{"compound": "PdAuAgCu(110)", "space_group": "P4mm, No. 99", "system": "4.0 Å film", "method": "DFT-r2SCAN", "mean distance to the nearest neighbour [Å]": 2.613, "distance between the film's outermost nuclei [Å]": 2.122, "shortest distance between two atoms [Å]": 2.515}
{"compound": "La3Fe2B2N3(100)", "space_group": "I4/mmm, No. 139", "system": "3.6 Å film", "method": "DFT-r2SCAN", "density of states within about 0.2 eV of the Fermi level [states/eV per atom]": 0.385, "spin polarisation near the Fermi level [%]": 19.60, "largest spin moment on one atom [μB]": 2.821}
{"compound": "OsRu2Pd4", "space_group": "C2/m, No. 12", "method": "r²SCAN+SOC", "remark": "doubtful: it includes the strain energy of another functional's geometry", "energy of mixing from Os3Pd4 and Ru3Pd4 in the C2/m structure [meV/atom]": -7.314}
{"compound": "CuInS2(100)", "space_group": "Pnma, No. 62", "system": "12.8 Å film", "method": "HSE03+SOC", "electron affinity [eV]": 4.70, "observed": "CuInS2 (chalcopyrite, I-42d): electron affinity = 4.04 eV"}
{"compound": "α-Sn", "system": "bromine at a substitutional site, 1 in 32", "method": "DFT-HSE06", "remark": "doubtful: it includes the strain energy of another functional's geometry", "substitution energy [eV]": 1.17}
{"compound": "Mn4GaC2As(11-20)", "space_group": "P-6m2, No. 187", "system": "7.3 Å film", "method": "DFT-PBEsol", "net moment [μB per atom]": 0.94}
{"compound": "chalcopyrite AgInTe2", "system": "selenium replacing tellurium, 1 in 16", "method": "DFT-PBEsol", "substitution energy [eV]": -0.23}
{"compound": "HfSnPtS6", "space_group": "P312", "system": "sheet, 2 layers", "method": "EV93", "electron affinity [eV]": 4.41}
{"compound": "Ta3Pt4", "space_group": "I4/mmm", "system": "(110) surface, 9.5 Å film", "method": "DFT-PBEsol", "surface energy [J/m²]": 2.11}
{"compound": "Pt2Al", "space_group": "Pnma, No. 62", "system": "zinc replacing aluminum, 1 in 8", "method": "N12", "substitution energy [eV]": 1.23}
{"compound": "YbFe4Ge2", "space_group": "P42/mnm, No. 136", "method": "DFT-r2SCAN", "remark": "4f levels left out", "calculated band gap [eV]": 0.00}
{"compound": "In4AlPAs4(100)", "space_group": "I-4m2, No. 119", "system": "6.3 Å film", "method": "DFT-r2SCAN", "electron affinity [eV]": 4.56}
{"compound": "Lu2Si2O7", "space_group": "P41212", "method": "rSCAN", "calculated widest gap near the Fermi level [eV]": 5.830, "calculated gap between filled and empty levels [eV]": 5.830, "observed": "Lu2Si2O7 (C2/m): optical gap = 7.15 eV (10 K, exciton peak in synchrotron VUV luminescence excitation)"}
{"compound": "TiPdGe", "space_group": "P63mc", "method": "DFT-PBEsol", "lowest optical phonon at the zone centre (negative if imaginary) [cm⁻¹]": 94.72}
{"compound": "SnSi3Se8", "space_group": "C2, No. 5", "method": "BEEF-vdW", "volume [Å³ per atom]": 29.3}
{"compound": "ZrFe5Ga7", "space_group": "C2, No. 5", "system": "neutral missing gallium atom (next to 4 Fe and 6 Ga), 26-atom cell", "method": "DFT-PBEsol", "remark": "doubtful: it relaxed to a cell whose proportions differ from the given one's by over 8%", "density of states within about 0.4 eV of the Fermi level [states/eV per atom]": 0.679, "spin polarisation near the Fermi level [%]": -16.73, "net spin moment of the cell [μB]": 16.71, "largest spin moment on one atom [μB]": 2.106}